* CdO3Sn in Cmcm: r2SCAN calculated smallest valence-to-conduction band gap at the same k-point 1.519 eV [expt.: CdO3Sn (Pnma): band gap 3.0 eV (powder)]
* α-HgS, +0.75% shear strain between [0001] and [1-100]: HSE06+D3 calculated smallest valence-to-conduction band gap at the same k-point 2.612 eV, strain energy E_s 0.073 meV per atom, τ_shear 0.061 GPa [expt.: unstrained HgS (P3121): band gap 2.0 eV (red form)]
* Cd5MgS2Te4 in P3m1: PBEsol calculated smallest valence-to-conduction band gap at the same k-point 0.175 eV
* AsLaOZn in R-3m: HSE06 calculated smallest valence-to-conduction band gap at the same k-point 1.778 eV [expt.: AsLaOZn (tetragonal ZrCuSiAs-type, P4/nmm): band gap 1.5 eV (quoted from earlier work)]
* Al3P2Sb in Cm, on the lattice of Ga3P2Sb: HISS calculated smallest valence-to-conduction band gap at the same k-point 1.698 eV
* La2LuO6Y in P21/c: r2SCAN+D3(BJ)-ATM calculated smallest valence-to-conduction band gap at the same k-point 4.794 eV
* BaAg2SiSe4 in I222: r2SCAN calculated smallest valence-to-conduction band gap at the same k-point 1.067 eV
* BiO5V in C2/c, on the lattice of VSbO5: PBEsol calculated smallest valence-to-conduction band gap at the same k-point 1.084 eV
* Fe3Hf2Ru3Si3Ti in Imm2: B1WC calculated smallest valence-to-conduction band gap at the same k-point 1.404 eV
* BeO in F-43m: GW (G0W0 from HSE06) calculated smallest valence-to-conduction band gap at the same k-point 10.99 eV [expt.: BeO (P63mc): band gap 10.5 eV]
* InN4Sc2Y in P4mm, +1.5% biaxial strain in the (001) plane: GW (G0W0 from r2SCAN) calculated smallest valence-to-conduction band gap at the same k-point 1.431 eV
* InN4ScY2 in Cmmm, +2.4% biaxial strain in the (001) plane: r2SCAN calculated smallest valence-to-conduction band gap at the same k-point 1.096 eV
* Li2N2Ti in P-3m1, -1.2% uniaxial strain along [1-100]: rev-vdW-DF2 calculated smallest valence-to-conduction band gap at the same k-point 1.426 eV
* chalcopyrite AgInSe2 in I-42d: HISS calculated smallest valence-to-conduction band gap at the same k-point 1.423 eV [expt.: band gap 1.2 eV]
* Al2GaN3 in I4/mmm, -2.4% biaxial strain in the (001) plane: mTASK calculated smallest valence-to-conduction band gap at the same k-point 5.042 eV [expt.: Al2GaN3 (alloy, P63mc): band gap 4.87 eV (film, optical transmittance and reflectance)]
* CdHgSSe3Zn2 in Cm, -1.5% biaxial strain in the (001) plane: GLLB-SC calculated smallest valence-to-conduction band gap at the same k-point 1.015 eV